formula & space group & experimental value & method & cell volume per atom [Å3/atom] \\
\hline
ordered NiGe$_{0.5}$Si$_{0.5}$ & Pmn2$_{1}$, no. 31 & - & DFT (PBEsol) & 12 \\
litharge (lead(II) oxide) & - & volume = 19.68 Å³/atom (77 K, diffraction) & rev-vdW-DF2 & 20 \\
Na$_{6}$AuAgO$_{4}$ & Cmmm, no. 65 & - & DFT (r2SCAN) & 18 \\
Al$_{2}$NP & Pmc2$_{1}$, no. 26 & - & PET-OMat-S (machine-learned potential) & 15 \\